| formula | symmetry | case | theory | remark | resistivity from phonons at 300 K (in the basal plane) [μΩ cm] | resistivity from phonons at 300 K (along c) [μΩ cm] | electron-phonon coupling constant λ | electrons' mean free path at 300 K [nm] | measured |
|---|---|---|---|---|---|---|---|---|---|
| Ti2AlN MAX phase | - | ε_biax = +1% in the (0001) plane, all other strains zero | PBEsol | doubtful | 17.51 | 22.94 | 0.269 | 8.296 | unstrained Ti2AlN (211 MAX phase, P63/mmc): resistivity 34.3 μΩ cm (300 K, sample b, residual resistivity ratio 2.8); unstrained Ti2AlN (P63/mmc): resistivity 34.3 μΩ cm (300 K, residual resistivity ratio 2.8) |
| γ-MoC | P-6m2 | - | PBEsol | - | 7.234 | 8.542 | 0.174 | 23.25 | MoC (fcc, Fm-3m): resistivity 49 μΩ cm; MoC (phase not stated): electron–phonon coupling constant 0.67 |
| Zr2CN | P-3m1 | - | r2SCAN | - | 40.21 | 20.82 | 0.563 | 5.310 | - |
| epsilon-ZrH2 | - | P = 4 GPa | PBEsol | - | 11.46 | 10.94 | 0.176 | 18.36 | - |
| Mo | Im-3m | under uniaxial strain of +2% in the [111] direction | r2SCAN | - | 5.526 | 5.554 | 0.424 | 12.99 | unstrained Mo (Im-3m): resistivity 5.34 μΩ cm (polycrystal, 293 K, handbook value), electron–phonon coupling constant 0.41 (by McMillan's formula, inverted McMillan formula from Tc and the Debye temperature); unstrained Mo (bcc, Im-3m): resistivity 5.03 μΩ cm (273 K) |
| H-phase Ti2CS | - | -2% equibiaxial strain in (0001) | PBEsol | - | 12.30 | 13.11 | 0.109 | 23.41 | unstrained Ti2CS (MAX phase, P63/mmc): resistivity 52 μΩ cm (300 K, residual resistivity ratio 2.3) |
| body-centered cubic Rb | - | +0.8% equibiaxial strain in (111) | PBEsol | - | 14.89 | 14.31 | 0.175 | 17.92 | unstrained Rb (bcc, Im-3m): resistivity 12.5 μΩ cm (293.15 K), resistivity 12.1 μΩ cm |
| Al | Fm-3m | +1.6% equibiaxial strain in (111) | PBEsol | - | 2.473 | 2.648 | 0.440 | 21.20 | unstrained Al (Fm-3m): resistivity 2.6 μΩ cm (293 K), resistivity 2.8 μΩ cm (bulk value), electron–phonon coupling constant 0.38 (by McMillan's formula) |
| beta-LiAl | Fd-3m | -2% equibiaxial strain in (001) | r2SCAN | - | 36.05 | 30.36 | 0.222 | 15.19 | unstrained LiAl (Fd-3m): resistivity 27 μΩ cm (295 K) |
| intermetallic AuIn2 | Fm-3m | -3% equibiaxial strain in (001) | PBEsol | - | 7.129 | 6.417 | 0.369 | 16.72 | unstrained AuIn2 (Fm-3m): resistivity 8 μΩ cm (295 K, quoted from Jan et al.), resistivity 6.3 μΩ cm (273 K) |
| sodium aluminum silicide (NaAlSi) | P4/nmm | - | PBEsol | doubtful | 63.57 | 1962 | 0.313 | 7.171 | resistivity 900 μΩ cm (anti-PbFCl type, tetragonal, single crystal, in the basal plane, 300 K, four-terminal resistivity), resistivity 19700 μΩ cm (tetragonal anti-PbFCl type, along c, 300 K, electrical transport) |
| titanium molybdenum nitride (TiMoN) | P3m1 | - | r2SCAN | - | 21.14 | 17.30 | 0.459 | 5.870 | - |